Simulation summary

| formula | symmetry | system | theory | remark | result |
|---|---|---|---|---|---|
| Ta2Mo | I4/mmm | (001) surface | DFT (r2SCAN) | - | work function Φ 3.93 eV |
| Cd$_{2}$La | P6/mmm, hexagonal | - | DFT (r2SCAN) | - | cell volume per atom 26.9 Å³/atom |
| Sc2OsAl | P4/mmm | - | DFT (r2SCAN) | - | volumetric mass density 7.12 g cm⁻³; E$_{compound}$ − E$_{competing}$ phases -5 meV/atom; energy of cohesion 5.50 eV/atom; density of states at the Fermi energy 0.33 per eV per atom |
| sillenite Bi$_{12}$GeO$_{20}$ | - | - | DFT (r2SCAN) | - | maximum thickness-shear mode (TSM) coupling k² 12.3 %; maximum e$_{31}$,f 1.48 C m⁻²; (e$_{31}$,f²/ε)_max 6.3 GPa |
| Bi$_{2}$FeO$_{6}$ | P321, trigonal | - | r2SCAN+U | - | E$_{f}$ -1.24 eV/atom |
| GeO$_{6}$Te$_{2}$ | P2$_{1}$/c, monoclinic | (011) face | DFT (r2SCAN) | - | surface formation energy 0.56 J m-2 |
| MgS$_{2}$Zn | P-4m2, tetragonal | - | r2SCAN+rVV10 | without LO-TO splitting | highest Γ-point phonon frequency 359 cm-1 |
| CuK$_{2}$NbS$_{4}$ | Fddd, orthorhombic | - | r2SCAN+rVV10 | - | phonon thermal conductivity κ$_{ph}$ in the direction where it is highest, from the Boltzmann equation with r2SCAN at 300 K 1.61 W m-1 K-1 |
| GdNiSi$_{3}$ | Cmmm, orthorhombic | - | the Hubbard-I limit (on PBEsol, with multiplets scaled to measurement) | - | f-ion valence in the Hubbard-I approximation 3; VB → f electron transfer energy in the Hubbard-I limit 5.3 eV |
| Zn2PN3 | Cmc21 | - | DFT (r2SCAN) | - | electronic dielectric constant 5.02; frequency of the lowest-lying optic mode at the zone centre 131 cm-1; highest zone-centre phonon wavenumber with the longitudinal-optical (LO) correction 1095 cm-1; mean wavenumber of the polar vibrational modes 371 cm-1; ionic part of the dielectric constant (ε$_{s}$ − ε$_{∞}$) 5.43 |
| Cu$_{3}$Ga$_{5}$Sr$_{2}$ | Ibam, orthorhombic | - | DFT (r2SCAN) | - | magnetization M 0.00 μ_B/atom |
| AgBa$_{6}$O$_{2}$ | C2/c, monoclinic | (22-1) face | DFT (r2SCAN) | - | surface formation energy 0.31 J m-2 |